Calculated properties

[r2SCAN meta-GGA] In4AuEu (space group Cmcm), (001) facet, top layer half a layer of In, then In and EuAuIn: specific surface energy = 0.76 J m-2
[r2SCAN+rVV10 with HSE06 band edges] MgAl2S4 (space group R-3m), Si on Al's site, in the growth that favours it most: defect formation energy ΔH_D,q (q = +1, E_F = E_V) = -0.15 eV, defect formation energy ΔH_D,q (q = 0, E_F = E_V) = 1.87 eV, defect formation energy ΔH_D,q (q = -1, E_F = E_V) = 3.54 eV
[r2SCAN with HSE06 band edges] WYN3 (space group C2/c), W vacancy (remark: further charges may be stable): ε(3+/2+) − E_v = 0.54 eV, E_c − ε(3+/2+) = 2.84 eV, ε(2+/0) − E_v = 1.55 eV, E_c − ε(2+/0) = 1.83 eV, ε(0/−) − E_v = 2.53 eV, E_c − ε(0/−) = 0.84 eV
[r2SCAN meta-GGA] Pd2IrMg3Y3 (space group P-62m), (10-10) facet, top layer Y, then Pd: work function = 3.04 eV
[HSE06 hybrid DFT] double perovskite ReBa2NaO6, (111) facet, top layer half a layer of Na, then Ba, from the bulk band edges: electron affinity χ = 1.37 eV
[r2SCAN+rVV10] SnS (space group P4/nmm): calculated min. direct gap = 0.85 eV, calculated band-gap energy (incl. SOC) = 0.76 eV [experiment: SnS (Pnma): band gap = 1.06 eV (single crystal, 300 K, indirect, XPS and IPES); SnS (orthorhombic puckered-layer (Pmcn), Pnma): smallest direct gap = 1.28 eV (300 K, polarized reflection/transmission)]
[r2SCAN meta-GGA] half-Heusler SnNiZr (space group F-43m), small electron polaron (remark: no self-trapped carrier was found): energy gain of the trapped state over the delocalized state = 0.00 eV
[PBE0] BN (space group F-43m), Si on B's site next to Si on B's site: association energy for Si_B⁺ + Si_B⁺ → (Si_B–Si_B)²⁺ (positive if bound) = -0.87 eV, association energy for Si_B⁰ + Si_B⁺ → (Si_B–Si_B)⁺ (positive if bound) = 0.91 eV, association energy for Si_B⁻ + Si_B⁺ → (Si_B–Si_B)⁰ (positive if bound) = 2.18 eV
[HSE06 hybrid DFT] CaP7 (space group P21/c), (10-2) facet, top layer CaP, then 2 P, from the bulk band edges: ionisation energy = 4.74 eV
[r2SCAN+rVV10] AgLaBaTe2S (space group Cmcm), (130) facet, top layer Ag, then S, from the bulk band edges: electron affinity χ = 3.26 eV
[r2SCAN meta-GGA] Ba2Ir3O9 (space group I23), (111) surface, ending in 3 O over Ir3O6 and, on the other side, ending in BaO3 over 3 O: mean surface energy γ = 1.10 J m-2, directionally averaged mean tensile surface stress f = 0.1 N/m
[r2SCAN meta-GGA] Cu6TaNbS8 (space group P-4m2), (001) surface, ending in half a plane of Cu over 4 S: mean surface energy γ = 0.50 J m-2, lowest empty surface level below the bottom of the conduction band = 0.27 eV, directionally averaged mean tensile surface stress f = -0.1 N/m
[r2SCAN+rVV10] rhombohedral GeTe: heat of formation = -0.04 eV atom⁻¹ [experiment: formation enthalpy = -7.8 kcal/mol, or -0.169 eV/atom (298 K)]
[HSE06 hybrid DFT] Zn3MgO4 (space group Cm), Al substitutional on Zn, position 2a, x/a = 0.75, y/b = 0, z/c = 0.41: ε(+/0) − E_v = 3.02 eV, E_c − ε(+/0) = 0.05 eV
[HSE06 hybrid DFT] LuxBi1−xVO4 (x = 0.625) (space group I41/amd), random solid solution: calculated band-gap energy (incl. SOC) = 4.05 eV
[r2SCAN with HSE06 band edges] Li4CaB2O6 (space group Pnnm), Be substitutional on B: number of unpaired electrons per defect of charge +1 = 0.00, number of unpaired electrons per defect of charge 0 = 1, number of unpaired electrons per defect of charge -1 = 0.00
[r2SCAN with HSE06 band edges] A-type Y2O3 (space group P-3m1), La substitutional on Y: ZPL energy for electron capture by the +1 charge state = 5.21 eV, E_rel (e⁻ capture at q = +1) = 1.55 eV, average phonon energy ⟨ħω⟩ for electron trapping at a defect of charge +1 = 45 meV, lower limit on the Huang–Rhys factor for electron capture by a center of charge +1 = 34.7, classical electron capture barrier for charge state +1 = 2.17 eV, emission peak energy for radiative electron capture in charge state +1 = 3.67 eV
[r2SCAN meta-GGA] antiperovskite Ca3SnO (space group Pm-3m), (210) surface, ending in CaSn over Ca2O, from the bulk band edges: ionisation energy = 3.10 eV
[r2SCAN meta-GGA] Sr13Si14O (space group C2/m), (010) facet, top layer Sr13Si14O, then Sr13Si14O: direction-averaged surface stress (tensile positive) = 0.5 N/m
[r2SCAN meta-GGA] SrGe4O9 (space group P321): volume = 12.7 Å3/atom [experiment: volume = 12.60 Å³/atom (293 K, diffraction)]
[r2SCAN+rVV10] ZnAs2O4 (space group P21/c), (001) facet, top layer O, then As2O, from the bulk band edges: ionisation energy = 6.16 eV
[r2SCAN+rVV10 with HSE06 band edges] WSeS (space group P-3m1), F substitutional on Se, defect formation energy minimized over growth conditions: formation energy with the Fermi level at midgap = 1.78 eV
[r2SCAN meta-GGA] C40 TaSi2, dilute-limit P incorporation (remark: it replaces Si): enthalpy of solution at saturation = 0.70 eV, volume change ΔV = -1.1 Å³ per solute atom
[r2SCAN+rVV10] Ba2SiTe4 (space group P21/m), (010) facet, top layer Te, then Ba2SiTe2, from the bulk band edges: ionisation energy = 5.23 eV